1. Pd2Ta (Cmcm, no. 63): r²SCAN V/N 15.8 Å^3/atom [experiment: Pd2Ta (Immm): volume 15.36 Å³/atom (diffraction)]
2. Pt2Al (Fm-3m): r²SCAN V/N 16.1 Å^3/atom
3. In2O7Si2 (C2/m, no. 12), -1.6% uniaxial strain parallel to [010]: PBEsol V/N 11.9 Å^3/atom [experiment: unstrained In2O7Si2 (C2/m): volume 11.89 Å³/atom (300 K, diffraction)]
4. ordered AlP0.875As0.125 (F-43m, no. 216): r²SCAN V/N 20.8 Å^3/atom
5. PtS4Sn (C2/m, no. 12): LDA V/N 19.7 Å^3/atom
6. NbRu2Ti (Cmcm, no. 63): HSE06 V/N 14.9 Å^3/atom
7. AuIn2Ni3 (P6/mmm, no. 191): r²SCAN V/N 16.6 Å^3/atom
8. Al2NbRu (P4/mmm, no. 123): r²SCAN V/N 15.0 Å^3/atom
9. AgCuPdSn (I-4m2, no. 119): HSE06 V/N 16.4 Å^3/atom
10. CrIr3Ni3V (P-6m2, no. 187): PBEsol V/N 12.3 Å^3/atom
11. AsGeLa2Pd2 (P-6m2, no. 187): AM05 V/N 22.1 Å^3/atom
12. Cu2Na2Te4Zr (C2/m, no. 12): SevenNet-0 (machine-learned potential) V/N 26.2 Å^3/atom
13. Ru3SiZr2 (R-3m, no. 166): N12 V/N 15.8 Å^3/atom
14. CsHO (Cmc21, no. 36): r²SCAN V/N 18.6 Å^3/atom
15. Al3CuIrNi (P4mm, no. 99): r²SCAN+rVV10 V/N 12.6 Å^3/atom
16. BrClI2KRb (P1, no. 1): PET-MAD-S 1.6 (machine-learned potential) V/N 41.4 Å^3/atom